First-principles data

Pd5Ag3 (Cmmm), uniaxial strain ε = -0.8% along [010] | r²SCAN | atomic volume 15.7 Å3/atom
PbMnF6 (R-3) | SevenNet-0 (machine-learned potential) | atomic volume 17.0 Å3/atom
W2Mo (Cmmm) | r²SCAN | atomic volume 15.8 Å3/atom
RuPdInGa (Pmmm) | PBEsol | atomic volume 15.2 Å3/atom
HgInF5 (Cmcm) | LDA | atomic volume 13.9 Å3/atom
SrAl4O7 (C2/c), +2% biaxial strain in the (001) plane | r²SCAN | atomic volume 13.4 Å3/atom [observed: unstrained SrAl4O7 (C2/c): volume 13.03 Å³/atom (diffraction)]
Cu3P (Pm-3m) | SevenNet-l3i5 (machine-learned potential) | atomic volume 20.7 Å3/atom [observed: Cu3P (P63cm): volume 12.48 Å³/atom (diffraction)]
ordered Ge0.5Si0.5C (P-4m2), biaxially strained by +1% in the (001) plane | GFN1-xTB (tight binding) | atomic volume 11.9 Å3/atom
TaTiN (P-3m1) | LAK | atomic volume 13.2 Å3/atom
pyroxene-type BiGaO3 | PBEsol | atomic volume 13.8 Å3/atom
SrZn2N2 (P-3m1) | PET-OMAD-S (machine-learned potential) | atomic volume 13.2 Å3/atom
Sn3GeS2Se6 (P3m1) | MACE-MPA-0+D3(BJ) (machine-learned potential) | atomic volume 23.9 Å3/atom
L21 ScCo2Sn, biaxially strained by +3% in the (001) plane | r²SCAN | atomic volume 15.3 Å3/atom [observed: unstrained ScCo2Sn (Fm-3m): volume 14.81 Å³/atom (diffraction)]
HfVSi2O7 (C2) | HSE06 | atomic volume 11.7 Å3/atom
cadmium titanate (Pnma) | r²SCAN | atomic volume 11.0 Å3/atom [observed: CdTiO3 (Pna21): volume 11.03 Å³/atom (diffraction)]
ordered Si0.5Sn0.375Ge0.125 (P1) | r²SCAN | atomic volume 25.4 Å3/atom
Ba2CuNiO4 (C2/m) | r2SCAN+rVV10 | atomic volume 15.6 Å3/atom
Sc4As3S (Cmmm), -2% biaxial strain in the (001) plane | r²SCAN | atomic volume 19.3 Å3/atom
TaIr3Al2 (P4/mmm) | HSE06 | atomic volume 14.1 Å3/atom
MgWPd6 (P4/mmm) | r²SCAN | atomic volume 15.0 Å3/atom
MgRuGe2O6 (C2/m) | r²SCAN | atomic volume 10.9 Å3/atom
RbK2Cl3 (P-3m1) | SevenNet-l3i5+D3(BJ) (machine-learned potential) | atomic volume 32.3 Å3/atom
Ni2CuAl (Fm-3m) | MACE-MPA-0 (machine-learned potential) | atomic volume 11.6 Å3/atom
La2Pd2SiAs (P-6m2), pressurized to 2 GPa | PBEsol | atomic volume 21.3 Å3/atom